DFT results

Calculations on Sr3NbFe2S9 (P-3m1) with r²SCAN (remark: doubtful) yield a volume of 21.3 Å³ per atom.
With rVV10, we obtain for sodium osmium chloride (Na2OsCl6) (No. 148) (-0.5% equibiaxial strain in (0001)) a volume of 23.3 Å³ per atom.
With MACE-MPA-0 (machine-learned potential), we obtain for the Hf-Ru-Zn compound Hf4Ru3Zn (No. 123) (under 6 GPa) a volume of 16.8 Å³ per atom.
Calculations on BeCu2SnSe4 (Ama2) with PBEsol (remark: doubtful: it relaxed to a cell whose proportions differ from the given one's by over 8%) yield a volume of 21.2 Å³ per atom.
With rev-vdW-DF2, we obtain for TiSn2S5Se (No. 8) a volume of 22.5 Å³ per atom.
Calculations on beta1-Cu3Al (No. 225) (+1% axial strain in the [111] direction) with MS1 yield a volume of 12.0 Å³ per atom.
Calculations on the Ag-Co-Ni compound AgCo4Ni3 (No. 156) with HSE06 (remark: doubtful: the cell isn't fully relaxed) yield a volume of 12.5 Å³ per atom.
Calculations on S (Pnnm) (+0.8% biaxial strain in the (010) plane) with PET-OMAD-S+D3(BJ) (machine-learned potential) yield a volume of 22.8 Å³ per atom. Experimentally, unstrained S (Pnnm) has a volume of 26.05 Å³/atom (diffraction).
With optPBE-vdW, we obtain for C28H18N2O2 (No. 14) (under 6 GPa) a volume of 7.8 Å³ per atom. Measurements on C28H18N2O2 (P21/c) at ambient pressure find a volume of 9.75 Å³/atom (296 K, diffraction).
Calculations on SrRu2GeAs (No. 42) (chemically ordered, I4mm) with PBEsol (remark: doubtful: it relaxed to a cell whose proportions differ from the given one's by over 8%) yield a volume of 18.7 Å³ per atom.
Calculations on palladium gold germanide (Pd8AuGe2) (No. 12) (+3% equibiaxial strain in (001)) with MACE-MPA-0 (machine-learned potential) yield a volume of 16.2 Å³ per atom.
With r²SCAN+D3(BJ), we obtain for Sb2Si3S9 (P63/m) (-2% biaxial strain in the (0001) plane) a volume of 25.0 Å³ per atom.
Calculations on calcium selenite (No. 14) (-1.5% equibiaxial strain in (010)) with MACE-MPA-0 (machine-learned potential) yield a volume of 14.7 Å³ per atom.
Calculations on Ca3MgGe4O12 (No. 6) with SevenNet-l3i5 (machine-learned potential) yield a volume of 10.5 Å³ per atom.
Calculations on the Rh-Al compound Rh7Al (No. 225) with GFN1-xTB (tight binding) yield a volume of 13.5 Å³ per atom.
With r²SCAN, we obtain for zinc-blende BeSe (F-43m) a volume of 17.2 Å³ per atom.
Calculations on BaSrSTe (No. 160) with PET-MAD-S 1.6+D3(BJ) (machine-learned potential) yield a volume of 34.4 Å³ per atom.
Calculations on K2RuCl6 (P-3m1) with r²SCAN yield a volume of 26.0 Å³ per atom.
Calculations on Se2S (P21) (at 8 GPa) with PET-OMAD-S+D3(BJ) (machine-learned potential) yield a volume of 18.8 Å³ per atom.
Calculations on InGa5P2As4 (No. 6) (+1.2% equibiaxial strain in (001)) with GFN1-xTB (tight binding) yield a volume of 24.0 Å³ per atom.
Calculations on GaAlAs2 (P3m1) with HSE06 yield a volume of 22.9 Å³ per atom.
With SevenNet-0 (machine-learned potential), we obtain for iron cobalt aluminum silicide (Fe2Co2Al3Si) (No. 123) (+1% axial strain in the [001] direction) a volume of 11.4 Å³ per atom.
Calculations on IrCuAl2 (Cmme) (-2.4% uniaxial strain along [010]) with PET-OMat-S (machine-learned potential) yield a volume of 13.5 Å³ per atom.
Calculations on the Ag-Au-Ni-Sn compound AgAuNiSn (No. 156) (under 5 GPa) with AM05 yield a volume of 16.3 Å³ per atom.
Calculations on C10H10F4N2Zn (No. 14) with r²SCAN+D3(BJ)-ATM yield a volume of 9.5 Å³ per atom.
With SevenNet-0 (machine-learned potential), we obtain for D019 MoCo3 a volume of 11.6 Å³ per atom. In experiments on it, the volume is 11.69 Å³/atom (diffraction).
With PBEsol, we obtain for chromium germanide (Cr5Ge) (No. 65) a volume of 11.5 Å³ per atom.
With PET-MAD-S 1.6+D3(BJ) (machine-learned potential), we obtain for Tl3Ga3Se4Te2 (No. 8) a volume of 29.6 Å³ per atom.
Calculations on TeAsCl (P3m1) with r²SCAN+D3(BJ) yield a volume of 26.7 Å³ per atom.
With HSE06, we obtain for PtCo2GeSi2 (No. 38) a volume of 13.4 Å³ per atom.
With optPBE-vdW, we obtain for EuCo4P3 (P4/mmm) a volume of 14.1 Å³ per atom.
Calculations on copper cadmium titanium selenide (Cu2CdTiSe4) (No. 42) with PET-MAD-S 1.6 (machine-learned potential) yield a volume of 23.2 Å³ per atom.